Calculated properties

formula & space group & case & method & remark & result & experiment \\
\hline
orthorhombic TiNbMo2 & Imm2 & (010) facet, 8.8 Å film & r2SCAN+rVV10 & - & density of states within about 0.2 eV of the Fermi level 1.003 states/eV per atom & - \\
monoclinic Si2CGe & Cm & (010) facet, 5.2 Å film & PBE & - & density of states within about 0.2 eV of the Fermi level 0.414 states/eV per atom & - \\
orthorhombic As & Cmce & 2D sheet, 2 layers & LDA & - & density of states within about 0.2 eV of the Fermi level 0.097 states/eV per atom & - \\
cubic AuSb2 & Pa-3 & (001) facet, 10.2 Å film & revPBE & - & density of states within about 0.2 eV of the Fermi level 0.383 states/eV per atom & - \\
CdMnSSe & R3m & (11-20) surface, 5.7 Å film & LDA & not the ground state & density of states within about 0.2 eV of the Fermi level 0.349 states/eV per atom; spin polarisation near the Fermi level -2.91 %; largest spin moment on one atom 4.552 μB & - \\
rock-salt ZrC & Fm-3m & (110) surface, 11.6 Å film & PW91 & - & density of states within about 0.2 eV of the Fermi level 0.353 states/eV per atom & - \\
BaMn2P2 & I4/mmm & - & vdW-DF-C09 & - & density of states within about 0.2 eV of the Fermi level 0.661 states/eV per atom; spin polarisation near the Fermi level -41.06 %; largest spin moment on one atom 1.379 μB & BaMn2P2 (ThCr2Si2-type tetragonal, I4/mmm): ordered moment = 4.2 μB (powder, for Mn, neutron diffraction) \\
rhombohedral LaY & R3m & - & PBE & - & density of states within about 0.2 eV of the Fermi level 1.557 states/eV per atom & - \\
monoclinic RuRh & C2/m & (001) facet, 16.5 Å film & PBEsol & - & density of states within about 0.2 eV of the Fermi level 1.237 states/eV per atom & - \\
monoclinic ZrSnS2Se2 & P2/m & 2D sheet, 2 layers & PBE+D3(BJ) & doubtful & density of states within about 0.2 eV of the Fermi level 0.145 states/eV per atom & - \\
trigonal PdAuSn2 & P-3m1 & - & PBE & - & density of states within about 0.2 eV of the Fermi level 0.334 states/eV per atom; mean Fermi velocity 9.939 10⁵ m/s & - \\
tetragonal WGeSi & I4mm & - & PBE & - & density of states within about 0.2 eV of the Fermi level 0.193 states/eV per atom; mean Fermi velocity 4.647 10⁵ m/s & - \\
monoclinic HfTeS2 & P2_1/m & 2D sheet, 1 layer & LDA & doubtful & density of states within about 0.2 eV of the Fermi level 0.139 states/eV per atom & - \\
rhombohedral Sc2SeTe2 & R-3m & - & PBE+D2 & - & density of states within about 0.2 eV of the Fermi level 0.114 states/eV per atom & - \\
hcp Cd & P6_3/mmc & (10-10) facet, 7.6 Å film & r2SCAN+rVV10 & doubtful & density of states within about 0.2 eV of the Fermi level 0.398 states/eV per atom & - \\
tetragonal TiNbO4 & P-42_1m & (100) facet, 4.8 Å film & r2SCAN & - & density of states within about 0.2 eV of the Fermi level 0.331 states/eV per atom; spin polarisation near the Fermi level 85.90 %; largest spin moment on one atom 0.361 μB & - \\
Heusler MnNi2Ge & - & (110) facet, 8.1 Å film & PBEsol & - & density of states within about 0.2 eV of the Fermi level 0.631 states/eV per atom; spin polarisation near the Fermi level -20.41 %; largest spin moment on one atom 3.633 μB & - \\
cubic CoCu2 & Fm-3m & (110) facet, 5.9 Å film & PBEsol & - & density of states within about 0.2 eV of the Fermi level 1.545 states/eV per atom; spin polarisation near the Fermi level -72.42 %; largest spin moment on one atom 1.794 μB & - \\
NiAs-type VP & - & - & r2SCAN & - & density of states within about 0.2 eV of the Fermi level 0.625 states/eV per atom; mean Fermi velocity 2.397 10⁵ m/s & - \\
monoclinic PtAs2 & C2/m & (001) facet, 16.6 Å film & PBEsol & - & density of states within about 0.2 eV of the Fermi level 0.410 states/eV per atom & - \\
TiPtNiAl3 & Amm2 & - & WC & - & density of states within about 0.2 eV of the Fermi level 0.512 states/eV per atom & - \\
orthorhombic Nb2CN & Imm2 & - & PBE & - & density of states within about 0.2 eV of the Fermi level 0.519 states/eV per atom; mean Fermi velocity 3.391 10⁵ m/s & - \\
orthorhombic Ti3CN2 & Immm & - & PBE & - & density of states within about 0.2 eV of the Fermi level 0.360 states/eV per atom & - \\
trigonal TaWC & P3m1 & - & AM05 & - & density of states within about 0.2 eV of the Fermi level 0.326 states/eV per atom; mean Fermi velocity 6.719 10⁵ m/s & - \\